Calculated properties

ordered Ba0.5Sr0.5NiSi [P4mm, no. 99] by r²SCAN → elastic constant C33 31.65 GPa, elastic constant C44 9.78 GPa, νH 0.238, polycrystalline longitudinal elastic wave velocity vl 3.425 km s⁻¹, polycrystalline transverse sound velocity 2.009 km s⁻¹, ΘD (elastic) 225.5 K
ordered In0.75Al0.25P0.25As0.75 [P3m1, no. 156] by optB86b-vdW (remark: doubtful: it includes the strain energy of another functional's geometry) → enthalpy of formation -0.23 eV/atom
MgRuPtAl [F-43m, no. 216] by PET-OMat-S (machine-learned potential) → polycrystalline longitudinal elastic wave velocity vl 5.329 km s⁻¹, polycrystalline transverse sound velocity 3.027 km s⁻¹, ΘD (elastic) 411.1 K
SrNi2In3 [P6/mmm] by PET-OMat-S (machine-learned potential) → elastic constant C44 44.75 GPa, νH 0.333, polycrystalline longitudinal elastic wave velocity vl 3.761 km s⁻¹, polycrystalline transverse sound velocity 1.882 km s⁻¹, ΘD (elastic) 225.6 K
LaSc2Si3 [P4/mmm, no. 123], constrained to the LaSc2Al3 lattice by GGA-PBEsol → DOS within ~0.2 eV of EF 0.969 states/eV per atom, direction-averaged Drude plasma frequency 3.833 eV, ħω_p,ab 4.091 eV, c-axis unscreened plasma energy 3.258 eV, orientation-averaged ρλ product 13.09 10⁻¹⁶ Ω m², in-plane ρ0 × λ (⊥ c) 11.41 10⁻¹⁶ Ω m²
Be4SO3 [Cm, no. 8] by HSE12s → calculated bandgap 3.95 eV
CdHg2S3 [Cc, no. 9] by HSE → calculated bandgap 0.92 eV
ScZrP2 [I4_1/amd, no. 141] by HSE → DOS within ~0.2 eV of EF 0.305 states/eV per atom
Ba3Lu2O6 [I4/mmm, no. 139] by HSE (remark: doubtful: it includes the strain energy of another functional's geometry) → enthalpy of formation -3.07 eV/atom
Mo2IrNi [P4/mmm, no. 123] by PET-OMAD-S (machine-learned potential) → G_Hill 133.5 GPa, isotropic Young's modulus in the Voigt–Reuss–Hill (VRH) scheme 344.0 GPa, elastic constant C11 372.4 GPa, elastic constant C12 235.9 GPa, elastic constant C13 193.5 GPa, elastic constant C33 452.0 GPa
monoclinic Ga2S3 [Cc], -1.5% uniaxial strain along [010] by HSE → lattice parameter a 11.39 Å, b 6.401 Å, cell length c 7.091 Å, mass per unit volume 3.538 g/cc, strain averaged over the two transverse directions 0.340 % [expt.: Ga2S3 (monoclinic ordered metal-deficient zinc blende, Cc): a = 11.117 Å (Cc setting, powder XRD, on the paper's own axes); unstrained Ga2S3 (Cc): density 3.7 g/cm³]
YLuV2Se8 [I-4, no. 82] by PET-MAD-S 1.6 (machine-learned potential) → lowest zone-center optical phonon frequency (negative if imaginary) 49.24 1/cm
ordered Mg0.2Zn0.8S0.6Se0.4 [R3m, no. 160], +2.4% uniaxial deformation along [1-100] by r²SCAN → E(ε) − E(0) 3.125 meV/atom, uniaxial normal stress (compression negative) 1.964 GPa
ordered Ba0.5Ca1.5Zn [P4mm, no. 99], constrained to the BaSr3Zn2 lattice by HISS (remark: doubtful) → DOS within ~0.2 eV of EF 0.907 states/eV per atom
LiSrN [P4_2/mmc, no. 131] by GGA-PBEsol (remark: without LO-TO splitting) → highest Γ-point phonon frequency 620 1/cm
delafossite CuAlO2 [R-3m], +1% biaxial strain in the (10-10) plane by AM05+U → calculated minimum vertical band gap 3.374 eV